Simulation summary

PBEsol gives Y2AlSi2 in #71 (+1.5% biaxial strain in the (001) plane) an atomic volume of 20.3 Å^3/atom. Measurements on unstrained Y2AlSi2 (Immm) find a volume of 20.17 Å³/atom (diffraction).
PBEsol gives Al3PAsSb in Cm (remark: doubtful) a static dielectric constant of 12.1.
GFN1-xTB (tight binding) predicts that In3PAs2 in P3m1 has an incompressibility of 57 GPa.
PBEsol gives Ba3Ti2SnO9 in #123 an atomic volume of 13.1 Å^3/atom.